Calculated properties

At the MACE-MPA-0 (machine-learned potential) level, CdZnIn₄O₈ [F4̄3m] (+1.5% uniaxial strain parallel to [001]) shows a cell volume per atom of 13.9 Å³/atom.
At the MACE-MPA-0 (machine-learned potential) level, ZrCr₂MoN₄ [P3̄m1] (P3m1 configuration, 25% heteroatomic pairs) shows a cell volume per atom of 9.8 Å³/atom.
At the PBE+D3(BJ) level, NbWS₂Te₂ [P3m1] shows a cell volume per atom of 21.4 Å³/atom.
At the PBE+D3(BJ) level, AlB₅N₄P₂ [P3m1] shows a cell volume per atom of 9.5 Å³/atom.
According to GGA-PBE, Sr₂ZrHfO₆ [I4/m] has a cell volume per atom of 14.1 Å³/atom.
According to GGA-PBEsol, ScPb2NbO6 [Pmm2] has a cell volume per atom of 13.6 Å³/atom.
At the optB88-vdW level, L10 NiCu [P4/mmm] (+1% uniaxial strain along [110]) shows a cell volume per atom of 11.3 Å³/atom.
According to PET-OMAD-S (machine-learned potential), HfNbN₂ [R3̄m] has a cell volume per atom of 10.9 Å³/atom.
At the GGA-PBEsol level, ordered CdS₀.₅Te₀.₅ [Cm] (under biaxial strain of +2% in the (010) plane) shows a cell volume per atom of 29.8 Å³/atom.
According to r²SCAN+D3(BJ), cubic In₂Ge₂O₇ (at 4 gigapascals) has a cell volume per atom of 10.3 Å³/atom. Experiment gives In2Ge2O7 (C2/m) at ambient pressure a volume of 12.54 Å³/atom (diffraction).
At the PET-OMat-S (machine-learned potential) level, ordered In₀.₇₅Al₀.₂₅P [P4̄m2] shows a cell volume per atom of 24.9 Å³/atom.
At the CHGNet 0.3.0 (machine-learned potential) level, SrRuO₃ [Imma] (under biaxial strain of +3% in the (001) plane) shows a cell volume per atom of 12.9 Å³/atom. Measurements on unstrained SrRuO3 (Pnma) find a volume of 12.08 Å³/atom (diffraction).
According to MEAM (force field), SiC [R3̄m] (+1.6% uniaxial strain parallel to [112̄0]) has a cell volume per atom of 9.9 Å³/atom. In experiments on unstrained SiC (51-layer polytype, R3m), the volume is 10.34 Å³/atom (diffraction).
At the GGA-PBEsol level, CaZn₂PSb [Pmmm] shows a cell volume per atom of 22.2 Å³/atom.
At the GGA-PBE level, wurtzite AlSb [P6₃mc] shows a cell volume per atom of 30.2 Å³/atom. Experimentally, AlSb (F-43m) has a volume of 28.86 Å³/atom (diffraction).
According to MACE-MPA-0 (machine-learned potential), InAlSe₃ [R32] has a cell volume per atom of 23.6 Å³/atom.